Calculated properties

strontium peroxide (SrO2) (Immm) was studied in HSE, where its calculated smallest direct gap equals 4.388 eV. Sr2NaSbO (P4/mmm) was studied in ωB97X, where its calculated smallest direct gap equals 5.132 eV. Within HSEsol, orthorhombic lanthanum tantalate is found to have a calculated smallest direct gap of 5.035 eV. Within HSE, disilicon dinitride oxide (Si2N2O) (Cmc21) (-3% (010) biaxial strain) is found to have a calculated smallest direct gap of 7.172 eV. GeSiC2 (P-4m2) (P = 2 GPa) was studied in HSE, where its calculated smallest direct gap equals 2.664 eV. Ga2TeSe (P-6m2) (uniaxially strained by +2.4% along [11-20]) was studied in DD-r2SCANH+SOC, where its calculated smallest direct gap equals 0.909 eV. Experimentally, GaTe0.5Se0.5 (alloy, monoclinic, C2/m) has a band gap of 1.8 eV (nanostructure, photoluminescence). Li2CdSnS4 (I-42m) (-3% biaxial strain in the (001) plane) was studied in r²SCAN, where its calculated smallest direct gap equals 2.448 eV. In the lab, unstrained Li2CdSnS4 (Pmn21) shows a band gap of 3.26 eV (powder, diffuse reflectance). calcium monophosphide (CaP) (P-62m) was studied in HSE03+SOC, where its calculated smallest direct gap equals 1.574 eV. Within GW (G0W0 from r2SCAN), iodyl fluoride (IO2F) (Cc) (+3% (010) biaxial strain) is found to have a calculated smallest direct gap of 4.012 eV. Within HSE, wurtzite-stannite CdCu2SiSe4 (uniaxially strained by +1% along [010]) is found to have a calculated smallest direct gap of 1.586 eV, a strain energy of 0.454 meV atom⁻¹ and a longitudinal stress in uniaxial tension (+) or compression (−) of 0.644 GPa. Within HSE12+SOC, Al5PAsSb3 (R3m) is found to have a calculated smallest direct gap of 1.092 eV and a hole effective mass mh* harmonically averaged over directions of 0.230 m_e. Within LDA, yttrium(III) selenide (Y2Se3) (P-3m1) is found to have a calculated smallest direct gap of 1.402 eV. InAl2As2Bi (P3m1) (constrained to the InAl2As2Sb lattice) was studied in GW (G0W0 from HSE06), where its calculated smallest direct gap equals 0.792 eV. indium gallium aluminum nitride (InGaAl2N4) (R-3m) (+2% (0001) biaxial strain) was studied in HSE, where its calculated smallest direct gap equals 3.438 eV. Within evGW@r2SCAN, InGa2AlSb4 (P-42m) (+2% biaxial strain in the (001) plane) is found to have a calculated smallest direct gap of 0.610 eV. Ba2Te2SeS (P1) (-2.4% biaxial strain in the (001) plane) was studied in evGW0@r2SCAN, where its calculated smallest direct gap equals 2.050 eV. Within r2SCAN-L, PtSnS2Se2 (P3m1) is found to have a calculated smallest direct gap of 1.341 eV. magnesite (magnesium carbonate) (+1.5% biaxial strain in (0001), no Poisson relaxation) was studied in HSE06@PBE, where its calculated smallest direct gap equals 7.655 eV. thallium yttrium sulfide (TlYS2) (R3m) was studied in GGA-PBEsol, where its calculated smallest direct gap equals 2.284 eV. francium yttrium telluride (FrYTe2) (P63/mmc) was studied in HSE, where its calculated smallest direct gap equals 2.498 eV and its hole effective mass mh* harmonically averaged over directions equals 0.441 m_e. dipotassium ditelluride (KTe) (Pbam) (-2.4% biaxial strain in (001), no Poisson relaxation) was studied in DD-PBE0, where its calculated smallest direct gap equals 1.791 eV. Al3B2P5 (Imm2) was studied in HSE, where its calculated smallest direct gap equals 1.312 eV. CsRbLi2Zn2O4 (C222) (+1% uniaxial strain along [001]) was studied in DSH, where its calculated smallest direct gap equals 5.792 eV. Within PBEsol0, bismuth niobate (BiNbO4) (Cmc21) (+2% (001) biaxial strain) is found to have a calculated smallest direct gap of 4.500 eV. Measurements on unstrained BiNbO4 (P-1) find a band gap of 3.36 eV (powder, diffuse reflectance).